rVV10 run on CH₄ (methane) (C2/c), at a pressure of 6 GPa finished: cell volume per atom = 6.0 Å³/atom
mBEEF run on InGaAlAs₃ (Cm) finished: directionally averaged hole effective mass (harmonic mean) = 0.154 m_e
DFT-PBEsol run on Cd₂Ge₂P₃Sb (C2) finished: heat of formation = -0.03 eV atom⁻¹
DFT-PBEsol run on ordered In₀.₅Ga₀.₅P (Cm) finished: lowest q = 0 optical phonon frequency ν_opt (minus sign if imaginary) = 51.82 cm⁻¹
r²SCAN+D4+SOC run on Ag2GaAlSe4 (I-42m) finished: heat of formation = -0.59 eV atom⁻¹
DFT-r2SCAN run on Ra₃Sr₂CaSe₃Te₃ (Cm) (remark: doubtful) finished: electron effective mass m* = 0.41 m_e
DFT-r2SCAN run on orthorhombic lanthanum yttrium oxide, at a pressure of 3 GPa finished: lowest q = 0 optical phonon frequency ν_opt (minus sign if imaginary) = 70.15 cm⁻¹, average ε_∞ = 4.263, n_avg (long-wavelength limit, mean over directions) = 2.065
DFT-PBEsol run on MgAg₂GeS₄ (P-42m) (remark: doubtful) finished: directionally averaged hole effective mass (harmonic mean) = 1.478 m_e
CAM-B3LYP run on SrCaMgS₃ (C2/c) finished: theoretical lowest direct band-gap energy E_dir = 6.896 eV, Voigt–Reuss–Hill shear modulus = 37.77 GPa, isotropic Young's modulus in the Voigt–Reuss–Hill (VRH) scheme = 93.78 GPa, Poisson's ratio (Hill) = 0.241, v_L (polycrystal) = 6.091 km/s, transverse sound velocity v_t of the polycrystalline aggregate = 3.555 km/s
DFT-r2SCAN run on LaAl₃ (lanthanum trialuminide) (Pm-3m) finished: density = 4.168 g/cm³, average nearest-neighbor distance ⟨d_NN⟩ = 3.140 Å, a = 4.441 Å, avg. NN distance at the Al site (12 neighbors) = 3.140 Å [lab value: LaAl3 (P63/mmc): density 4.12 g/cm³ (X-ray density)]
DFT-HSE06 run on Cu₂TeF₆ (P-31m) finished: theoretical VBM–CBM gap = 2.36 eV
PET-OMat-S+D3(BJ) (machine-learned potential) run on Al5PAs3Sb (R3m) finished: elastic stiffness constant C44 = 32.67 GPa, Poisson's ratio (Hill) = 0.275, estimated Vickers hardness (empirical correlation) = 5.571 GPa, v_L (polycrystal) = 5.713 km/s, transverse sound velocity v_t of the polycrystalline aggregate = 3.185 km/s, Debye temperature from elastic wave velocities = 369.1 K
DFT-PBEsol run on ordered Mg₀.₂₅Zn₀.₇₅O (P-43m), uniaxial [001] strain of -4.5% finished: theoretical lowest direct band-gap energy E_dir = 1.193 eV [lab value: Mg0.25Zn0.75O (alloy, P63mc): band gap 3.83 eV (film, optical absorption)]
MACE-MPA-0+D3(BJ) (machine-learned potential) run on Sr₄O₃ (P-43m) finished: cell volume per atom = 26.8 Å³/atom
DFT-HSE06 run on CdCoNiPb (F-43m), using the CdRhNiPb cell parameters finished: total magnetic moment per atom = 0.46 Bohr magnetons per atom
MACE-MPA-0 (machine-learned potential) run on Cd₂Be₂S₃Se (R3m), uniaxial [1-100] strain of -1% finished: cell volume per atom = 20.8 Å³/atom
Hartree-Fock run on ordered Al₀.₅Ga₀.₅N (P4/mmm) (remark: doubtful: it includes the strain energy of another functional's geometry) finished: AlN–GaN mixing energy (Fm-3m endmembers as reference) = 40.50 meV atom⁻¹
PET-OMat-S (machine-learned potential) run on defect chalcopyrite cadmium gallium telluride finished: isotropic average of the lattice thermal conductivity tensor at room temperature = 2.897 W m-1 K-1, κ_L perpendicular to c at room temperature = 2.697 W m-1 K-1, phonon thermal conductivity along the c-axis at room temperature = 3.296 W m-1 K-1, mean phonon thermal conductivity κ_ph at room temperature, excluding phonon-isotope scattering = 2.938 W m-1 K-1
DFT-r2SCAN run on Ga2SbS4 (I4/m) finished: lowest q = 0 optical phonon frequency ν_opt (minus sign if imaginary) = -37.09 cm⁻¹
DFT-HSE06 run on MnCo7 (Fm-3m) finished: total magnetic moment per atom = 2.02 Bohr magnetons per atom
DFT-PBEsol run on Al3GaS4Te2 (Cm) finished: transverse sound velocity v_t of the polycrystalline aggregate = 2.369 km/s, Debye temperature from elastic wave velocities = 266.7 K
rVV10 run on La2YCl3 (C2/m) finished: N(E) within ~0.4 eV of E_F = 0.842 states/eV per atom, Voigt–Reuss–Hill shear modulus = 12.07 GPa, isotropic Young's modulus in the Voigt–Reuss–Hill (VRH) scheme = 31.11 GPa, highest zone-center phonon frequency of the computed cell = 250.1 cm⁻¹, YCl–LaCl mixing energy (R-3m endmembers as reference) = -17.46 meV atom⁻¹, Poisson's ratio (Hill) = 0.288
M11 run on Sr₃GeN₃ (R-3), using the Ca₃GeN₃ cell parameters finished: theoretical VBM–CBM gap = 4.46 eV
DFT-PBEsol run on Rh₇Ga (Fm-3m), uniaxial [001] strain of +1.6% finished: cell volume per atom = 13.6 Å³/atom
r²SCAN+D3(BJ) run on InGa₂Al₂P₃Sb₂ (Cm) finished: heat of formation = -0.37 eV atom⁻¹
DFT-HSE06 run on MgSn₂S₂Se (Immm), using the MgPb₂S₂Se cell parameters finished: average nearest-neighbor distance ⟨d_NN⟩ = 2.812 Å, avg. NN distance at the Sn site (6 neighbors) = 2.974 Å
WC run on W₃Zn (Pm-3n), using the Nb₃Zn cell parameters finished: N(E) within ~0.2 eV of E_F = 0.443 states/eV per atom
DFT-r2SCAN run on Al (P6/mmm) finished: N(E) within ~0.2 eV of E_F = 0.403 states/eV per atom, mean Fermi velocity ⟨v_F⟩ = 14.14 10⁵ m/s
MACE-MPA-0+D3(BJ) (machine-learned potential) run on BaSr₂Al₄O₉ (R-3m) finished: lowest q = 0 optical phonon frequency ν_opt (minus sign if imaginary) = -73.48 cm⁻¹
DFT-HSE06 run on Hf₂WNi (P4/mmm), using the Ti₂WNi cell parameters finished: theoretical VBM–CBM gap = 0.00 eV
DFT-HSE06 run on LiGaSi (P6₃/mmc) finished: cell volume per atom = 18.8 Å³/atom [lab value: LiGaSi (F-43m): volume 18.83 Å³/atom (diffraction)]
vdW-DF-C09 run on TaVPd₂Al₂ (P-4m2) finished: cell volume per atom = 17.3 Å³/atom